Calculated properties

alpha-PtO₂ (#164), two-dimensional (2D) nanosheet, number of layers: 4 / DFT-LDA / calculated bandgap energy: 1.3 eV; vs measured: PtO2 (P-3m1): band gap 1.8 eV (nanostructure, quoted from Jin et al.)
cubic CaTiO3 (Pm-3m), neutral Ti-on-Ca antisite, 40-atom cell / DFT (PBEsol) / average outward relaxation of the first-neighbor shell around the defect: -0.039 Å / maximum host-atom displacement Δr_max: 0.039 Å